First-principles data

HISS+SOC predicts that AgAlTe2 in I-42d (-1.6% biaxial strain in the (110) plane) has a calculated electronic band gap of 2.31 eV. In the lab, unstrained AgAlTe2 (I-42d) shows a band gap of 2.3 eV. DFT (PBEsol) predicts that Al3P2As in P3m1, No. 156 (uniaxially strained by +1.5% along [1-100], zero transverse strain) has a calculated electronic band gap of 1.20 eV. hybrid DFT (HSE06) predicts that Ti3N in P6_322, No. 182 has a calculated electronic band gap of 0.00 eV. r²SCAN+rVV10 gives Ag2HgSnSe4 in I-42m, No. 121 a calculated electronic band gap of 0.00 eV.